{"formula": "Al₄Ba", "sg": "I4/mmm, no. 139", "case": "(100) biaxial strain, ε = -3%", "xc": "PET-MAD-S 1.6 (machine-learned potential)", "strain energy [meV atom⁻¹]": 16.39, "mean in-plane stress (negative in compression) [GPa]": -3.936}
{"formula": "Li₈O₆Ti", "sg": "P6₃cm, no. 185", "xc": "PBEsol", "average volume per atom [Å³/atom]": 9.5}
{"formula": "Nb₃O₈Ta", "sg": "P2/m, no. 10", "xc": "SevenNet-l3i5 (machine-learned potential)", "remark": "doubtful: it includes the strain energy of another functional's geometry", "formation enthalpy [eV/atom]": -2.16}
{"formula": "kesterite Cu2ZnSnSe4", "sg": "I-4", "case": "+1% biaxial strain in the (001) plane", "xc": "PET-OMat-S+D3(BJ) (machine-learned potential)", "average volume per atom [Å³/atom]": 23.0, "experiment": "unstrained Cu2ZnSnSe4 (I-42m): volume 22.93 Å³/atom (diffraction)"}
{"formula": "Se₈Ta₃Ti", "case": "2D form", "xc": "LDA", "average nearest-neighbour interatomic distance [angstrom]": 2.523, "distance between the outermost atomic planes [angstrom]": 3.380, "cell length a [angstrom]": 3.415, "unit-cell parameter b [angstrom]": 11.81, "mean bond length between the Ti site and its 6 nearest neighbours [angstrom]": 2.509}
{"formula": "Al₂Ga₃InP₆", "sg": "R3, no. 146", "case": "+1% strain along [11̄00], no Poisson relaxation", "xc": "PBEsol", "m_h* (harmonic average over directions) [m_0]": 0.292, "strain energy [meV atom⁻¹]": 0.868, "σ_uniaxial (tensile > 0) [GPa]": 1.429}
{"formula": "K₂LiO₆Os₂", "sg": "R3̄, no. 148", "case": "-2.4% strain along [0001], no Poisson relaxation", "xc": "PBE", "average nearest-neighbour interatomic distance [angstrom]": 2.152, "distance from oxygen to the closest atom in its first coordination shell [angstrom]": 1.998, "distance from oxygen to the furthest atom in its first coordination sphere [angstrom]": 2.007}
{"formula": "CuN₂Zr", "sg": "R3̄m, no. 166", "xc": "MACE-MPA-0 (machine-learned potential)", "lowest zone-center optical phonon frequency (negative if imaginary) [cm^-1]": -88.36}
{"formula": "LaLi₆Sb₄Y", "sg": "P2/m, no. 10", "xc": "SevenNet-0+D3(BJ) (machine-learned potential)", "Voigt–Reuss–Hill shear modulus [GPa]": 21.18, "VRH-averaged elastic modulus E [GPa]": 55.67}
{"formula": "N₂SiZn", "sg": "R3m, no. 160", "case": "(0001) biaxial strain, ε = +1.6%", "xc": "HSE06@PBE", "theoretical band gap [eV]": 2.03}
{"formula": "AlAsInP", "sg": "Pmm2, no. 25", "case": "at the lattice parameters of InGaPAs", "xc": "HSE06+SOC", "theoretical band gap [eV]": 1.73}
{"formula": "GeMgO₃", "sg": "R32, no. 155", "xc": "rigid-ion Morse (force field)", "elastic tensor component C44 [GPa]": 87.78, "ν_H": 0.289, "longitudinal sound speed in the polycrystalline material [km/s]": 8.142, "transverse wave speed c_T in a polycrystalline solid [km/s]": 4.432, "elastic Debye temperature θ_D [K]": 688.0, "experiment": "GeMgO3 (ilmenite structure, R-3): longitudinal speed of sound 7.97 km/s (polycrystal), transverse speed of sound 4.21 km/s (polycrystal)"}